Calculated properties

## NiSr2O2Cl2 (space group I4/mmm), spins alternating (110) planes
HSE results
remark: doubtful: the run may have ended in a false, metastable or unconverged electronic or spin state
magnetic moment: 0.00 μ_B/atom

## Co4NiCu3 (space group R-3m), +0.5% biaxial strain in the (10-10) plane
PET-OMat-S (machine-learned potential) results
total energy per atom referenced to zero strain: 0.514 meV/atom
mean biaxial stress (tension positive): 1.463 GPa

## Cd3SnSeTe3 (space group R3m)
PBE0 results
computed energy band gap: 1.61 eV

## W2NbTa3C3 (space group P3m1)
HSE results
DOS within ~0.2 eV of E_F: 0.263 states/eV per atom

## Fe6BGe2 (space group P-62m)
MACE-MPA-0 (machine-learned potential) results
average volume per atom: 11.2 A^3/atom

## dry ice (CO2), at 3 GPa
LDA results
average volume per atom: 11.0 A^3/atom
observed: CO2 (Pa-3) at ambient pressure: volume = 14.82 Å³/atom (150 K, diffraction)

## Ni8GaGe2 (space group Immm)
PET-OMat-S (machine-learned potential) results
average volume per atom: 11.9 A^3/atom

## SrAs4O6Br2 (space group I4/mmm)
BEEF-vdW results
average volume per atom: 17.4 A^3/atom

## Zr3Pd4Sb2As2 (space group I-42m)
MACE-MPA-0 (machine-learned potential) results
remark: without LO-TO splitting
highest phonon wavenumber at q = 0 (without LO–TO splitting): 191 cm^-1

## Ge4SSe2Te (space group Pm)
rev-vdW-DF2 results
enthalpy of formation: -0.22 eV per atom

## K2O (space group R-3m)
HISS+SOC results
remark: doubtful
harmonic mean of the directional hole effective masses: 5.093 mₑ

## K3BAs2 (space group C2/c)
PET-MAD-S 1.6 (machine-learned potential) results
average volume per atom: 31.0 A^3/atom